YAuZnAl2 [I4mm] by HSE12s (remark: without LO-TO splitting) => ω_max(Γ) 297 cm^-1
Hf3SiC [Cmcm] by DFT-PBEsol (remark: without LO-TO splitting) => ω_max(Γ) 640 cm^-1
Ga2Al2TeS3Se2 [P1] by hybrid DFT (HSE06) => cell volume per atom 25.3 Å3/atom
TiMoGe2Si2 [C2] by DFT-PBEsol => electron-phonon resistivity at 300 K 45.5 μΩ-cm
WRu3AlGa [I4/mmm] by hybrid DFT (HSE06) => E_form -0.52 eV/atom
TiTaAgC [R3m] by DFT-PBEsol => E_form -0.44 eV/atom
LiSr2CuO4 [P4/mmm] by MS-PBEl => cell volume per atom 13.6 Å3/atom
BaMgZnGa2 [F222] by OFR2 => cell volume per atom 22.8 Å3/atom
HfTiSe4 [C2/m] by r2SCAN+rVV10 => lowest zone-center optical phonon frequency (negative if imaginary) -61.48 cm^-1
MgTlBiCl6 [P312], +2.4% biaxial strain in the (11-20) plane by DFT (r2SCAN) => cell parameter a 6.913 Å, unit-cell edge length c 7.111 Å, crystallographic density D_x 3.763 g/cm3, mean NN distance 2.629 Å, distance from bismuth to the closest atom in its first coordination shell 2.718 Å, d_max from Bi to its first coordination shell 2.745 Å
RbCrF6 [R-3], -1.2% biaxial strain parallel to (0001) by MACE-MPA-0 (machine-learned potential) (remark: doubtful; without LO-TO splitting) => ω_max(Γ) 570 cm^-1
MgZn2Te3 [Cmc21] by PET-OMat-S+D3(BJ) (machine-learned potential) => E_form -0.52 eV/atom
Ba2AuP [Fm-3m] by DFT-PBEsol (remark: without LO-TO splitting) => ω_max(Γ) 145 cm^-1
KTlH2Cl4 [I422] by hybrid DFT (HSE06) => calculated minimum vertical band gap 5.288 eV, direction-averaged hole mass m_h (harmonic mean) 0.740 m_0
FeRh2In [P4/mmm], uniaxial ε_[100] = -4.5%, ε_⊥ = 0 by N12 => near-Fermi-level density of states (DOS, window half-width ≈ 0.2 eV) 0.900 states/eV per atom, mean Fermi velocity ⟨v_F⟩ 2.248 10⁵ m/s, spin polarisation near the Fermi level -72.97 %, largest on-site spin moment 2.972 Bohr magnetons, strain-induced change in total energy 22.77 meV atom⁻¹, uniaxial stress (tension positive) -10.95 GPa
Mg4CoNiO6 [C2/m] by hybrid DFT (HSE06) => cell volume per atom 9.3 Å3/atom
CdLa2SiO6 [R-3] by MACE-MPA-0 (machine-learned potential) => lowest zone-center optical phonon frequency (negative if imaginary) 93.42 cm^-1
AgCa2Br5 [C2/c] by DFT-PBEsol => E_form -1.71 eV/atom
LuCu4In [F-43m] by OFR2 => cell volume per atom 14.7 Å3/atom
RhCuAl6 [Fm-3m] by PET-OMAD-S (machine-learned potential) => lowest zone-center optical phonon frequency (negative if imaginary) 93.38 cm^-1
AlN [Fm-3m], +0.8% uniaxial strain along [111] by DFT-PBEsol => cell volume per atom 8.4 Å3/atom; vs lab value: unstrained AlN (P63mc): volume = 10.43 Å³/atom (diffraction)
BaMgNF [P4/nmm] by DFT-PBEsol => average electron effective mass 0.50 m_0
Nb2WSi6 [C222] by PET-MAD-S 1.6 (machine-learned potential) => E_form -0.43 eV/atom
MgTiAuCu [F-43m] by r2SCAN+SOC => cell volume per atom 15.7 Å3/atom
RhPt2Zn [Cmmm], -4.5% biaxial strain parallel to (001) by DFT (r2SCAN) => lowest zone-center optical phonon frequency (negative if imaginary) 74.57 cm^-1
CuCd2InS4 [I-42m] by hybrid DFT (HSE06) => calculated minimum vertical band gap 1.505 eV
BiZnAsO [R-3m] by mBEEF (remark: doubtful: it includes the strain energy of another functional's geometry) => E_form -0.53 eV/atom
Ta2WMoSe8 [P3m1] by rVV10 => lowest zone-center optical phonon frequency (negative if imaginary) 12.47 cm^-1
Ga5AlN4P2 [P3m1] by BEEF-vdW => E_form -0.31 eV/atom
MgZn4Se5 [I-4m2], -4.5% biaxial strain parallel to (001) by vdW-DF2 => cell volume per atom 24.9 Å3/atom
tetragonal BaO2 [I4/mmm], ε_[110] = +0.75%, uniaxial by DFT-PBEsol => cell volume per atom 16.1 Å3/atom; vs lab value: unstrained BaO2 (I4/mmm): volume = 16.33 Å³/atom (diffraction)
Zr7In [Fm-3m] by PET-MAD-S 1.6 (machine-learned potential) => E_form -0.09 eV/atom